Computed values

According to LDA, rhombohedral SnGeMoSiO₆ (space group No. 146) has a net moment of 0.2 μB/atom.
According to HSE06, monoclinic CuZnPb₄O₆ (space group No. 12) has a net moment of 0.1 μB/atom.
At the r2SCAN level, orthorhombic PtFe₅ (space group No. 65) shows a net moment of 2.4 μB/atom.
According to mBEEF, CsCl-type PdMn (+2% biaxial strain in the (110) plane) (remark: not the ground state) has a net moment of 2.3 μB/atom.
At the SCAN+rVV10 level, orthorhombic Ag₅Ti₃ (space group No. 38) shows a net moment of 0.4 μB/atom.
According to HISS, paramontroseite VO2 (space group Pnma) (-2% biaxial strain in the (001) plane) has a net moment of 0.3 μB/atom.
At the r²SCAN+D3(BJ) level, HfTi2Cu3 (space group P-3m1) shows a net moment of 0.5 μB/atom.
At the PBEsol+U+D4 level, ErAlO3 (space group R-3c) shows a net moment of 0.6 μB/atom.
At the r2SCAN level, cubic IrRuMoMg (space group No. 216) (on the lattice of MgTaRuIr) shows a net moment of 0.2 μB/atom.
At the HSE06 level, tetragonal CuSrCl₄ (space group No. 140) (remark: not the ground state) shows a net moment of 0.2 μB/atom.
At the PBEsol+SOC level, monoclinic Ni₃CoFe₂ (space group No. 10) (on the lattice of Fe2CoPt3) shows a net moment of 1.6 μB/atom.
According to LDA, hexagonal V₃WS₈ (space group No. 187) (on the lattice of WMo3S8) has a net moment of 0.1 μB/atom.
According to r²SCAN+SOC, gamma′-Co₄N (+3% biaxial strain in the (111) plane) has a net moment of 1.4 μB/atom.
According to PBEsol+SOC, MnFePt2 (space group I-4m2) has a net moment of 0.1 μB/atom.
At the rSCAN level, CrCl3 (space group R-3c) shows a net moment of 0.0 μB/atom. In the lab, CrCl3 (rhombohedral low-temperature phase, R-3) shows a saturation moment per atom of 0.75 μB (in a saturating field, 2 K, magnetization).
According to HSE12, CaRu2S2O4 (space group C2) (remark: doubtful) has a net moment of 0.0 μB/atom.
According to HSE06, tetragonal CuCdO₂ (space group No. 122) has a net moment of 0.3 μB/atom.
At the PBEsol level, hcp Ni (space group P63/mmc) (+3% shear strain between [1-100] and [11-20]) shows a net moment of 0.6 μB/atom. As measured, unstrained Ni (fcc, Fm-3m) has a saturation moment per atom of 0.604 μB (0 K).
According to r2SCAN, tetragonal Zn₄CoMn (space group No. 123) (-2% uniaxial strain along [100]) has a net moment of 0.9 μB/atom.
At the HSE03 level, MgMnNi4Au2N2 (space group I4/mmm) (remark: not the ground state) shows a net moment of 0.6 μB/atom.
At the PBEsol level, orthorhombic GaMn (space group No. 63) (+1.2% shear strain between [100] and [010]) shows a net moment of 1.2 μB/atom.
According to r²SCAN+SOC, Mn3Pb (space group Pm-3m) (remark: not the ground state) has a net moment of 3.0 μB/atom.
At the r²SCAN-L level, tetragonal FeCa₂O₂F₂ (space group No. 139) shows a net moment of 0.5 μB/atom.
According to r²SCAN+rVV10, hexagonal WTiS₂Te₂ (space group No. 187) (+2% uniaxial strain along [11-20], other dimensions held) has a net moment of 0.0 μB/atom.